{"compound": "AlCoNiTi", "space_group": "F-43m", "method": "WC", "remark": "doubtful", "largest single-site spin moment (m_max) [μB]": 0.497}
{"compound": "Ga2In3N7Sc2", "space_group": "I4mm", "method": "r2SCAN meta-GGA", "average volume per atom [Å3/atom]": 11.5}
{"compound": "AgAuGa2", "space_group": "Cmcm", "method": "r2SCAN+SOC", "remark": "doubtful: it includes the strain energy of another functional's geometry", "enthalpy of formation [eV/atom]": -0.07}
{"compound": "chalcopyrite InLiSe2", "space_group": "I-42d", "method": "TM", "theoretical bandgap [eV]": 1.91, "measured": "InLiSe2 (Pna21): band gap 2.85 eV"}
{"compound": "BiFTe", "space_group": "P3m1", "method": "rev-vdW-DF2", "lowest optical-branch frequency at the BZ center (negative for an imaginary mode) [cm⁻¹]": 82.71, "strong-absorption onset (α = 10 μm⁻¹) [eV]": 1.866, "reflectivity at 589 nm [%]": 44.61, "n at 589 nm": 4.684, "Im(ñ) at 589 nm": 1.232, "n at 193 nm": 1.043}
{"compound": "Ca3MoO6", "space_group": "C2/m", "method": "r2SCAN meta-GGA", "theoretical lowest direct bandgap [eV]": 2.730}
{"compound": "C8H8OS2", "space_group": "P-1", "method": "DFT-LDA", "remark": "doubtful: the cell may not be fully relaxed", "electron effective mass [mₑ]": 4.64}
{"compound": "Ag3Al2Cu3Ni2", "space_group": "Pm", "method": "DFT-LDA", "magnetic moment per atom [μB/atom]": 0.01}
{"compound": "O3Tb2", "space_group": "P-3m1", "system": "+2% equibiaxial strain in (0001)", "method": "GGA-PBEsol", "remark": "doubtful: the cells may be in different spin or electronic states, so their differences needn't come from the stated change", "average volume per atom [Å3/atom]": 13.7, "measured": "unstrained O3Tb2 (C2/m): volume 14.19 Å³/atom (diffraction)"}
{"compound": "Ag2AlBaMg", "space_group": "I-4m2", "method": "r2SCAN meta-GGA", "average volume per atom [Å3/atom]": 25.0}
{"compound": "PtSe3Sn", "space_group": "P-1", "system": "chemically ordered, P-1", "method": "rev-vdW-DF2", "average volume per atom [Å3/atom]": 23.7}
{"compound": "Mg2S4Sn", "space_group": "Fd-3m", "method": "GGA-PBEsol", "theoretical lowest direct bandgap [eV]": 0.456, "measured": "Mg2S4Sn (orthorhombic, Pnma): band gap 2.05 eV (approximate)"}
{"compound": "MgS2Zn", "space_group": "P-4m2", "system": "+0.75% equibiaxial strain in (001)", "method": "WC", "theoretical bandgap [eV]": 2.47}
{"compound": "AlAs2B4P3", "space_group": "R3m", "method": "r2SCAN meta-GGA", "average volume per atom [Å3/atom]": 14.1}
{"compound": "AlCu6Pt", "space_group": "P-6m2", "method": "r2SCAN meta-GGA", "average volume per atom [Å3/atom]": 12.4}
{"compound": "Se2Te4Ti2Zr", "space_group": "P3m1", "method": "rVV10", "average volume per atom [Å3/atom]": 28.1}